Calculated properties

In experiments on MgZn2O3 (alloy, P63mc), the band gap is 3.99 eV (film, optical transmission). Calculations on the (110) surface of MgZn2O3 [C2221] (12.9 Å film) with HISS yield a calculated band gap of 3.81 eV. With SCAN, we obtain for SnCaSr(110) surface [F4̄3m, cubic] (t_film = 10.9 Å) a calculated band gap of 0.61 eV. With hybrid DFT (HSE06), we obtain for VKCl₆(110) surface [F4̄3m, cubic] (t_film = 6.8 Å) a calculated band gap of 2.08 eV. With hybrid DFT (HSE06), we obtain for Sn₂Se₃ (tin sesquiselenide) [R3̄c, rhombohedral] a calculated band gap of 0.00 eV. With N12-SX, we obtain for Cu₂MgSiS₂Se₂(110) surface [Fmm2, orthorhombic] (t_film = 13.8 Å) a calculated band gap of 2.20 eV. Calculations on SnLa₂BaO₆(001) surface [P2₁/c, monoclinic] (t_film = 17.4 Å) with HISS yield a calculated band gap of 4.35 eV. Calculations on Sb₅Se₈ [F4̄3m, cubic] with HSEsol yield a calculated band gap of 0.00 eV. Calculations on L12 Pt₃Fe [Pm3̄m, cubic] with DFT (r2SCAN) yield a calculated band gap of 0.00 eV.